| compound | space group | method | remark | volume [Å³/atom] | experiment |
|---|---|---|---|---|---|
| Zn5Hg2S6Se | Imm2 | Stillinger-Weber (force field) | - | 21.6 | - |
| Co4P4SeS3 | R3 | LDA+U | - | 12.8 | - |
| CdZn$_{2}$SSe$_{2}$ | #8 | GGA-PBEsol | - | 23.0 | - |
| 2H-CuAlO$_{2}$ | #194 | HSEsol | - | 9.7 | volume 9.99 Å³/atom (diffraction) |
| zinc-blende MgS | - | B3LYP | - | 23.1 | MgS (Fm-3m): volume 17.61 Å³/atom (diffraction) |
| RbSnInBr$_{5}$Cl | #1 | HSE | doubtful: the cells may differ in a second way, such as a distortion that only some of them made, so their differences needn't come from the stated change | 38.6 | - |
| Sr2ZnO3 | Immm | LDA | - | 14.2 | - |
| NaLaHf$_{2}$O$_{6}$ | #146 | WC | - | 13.2 | - |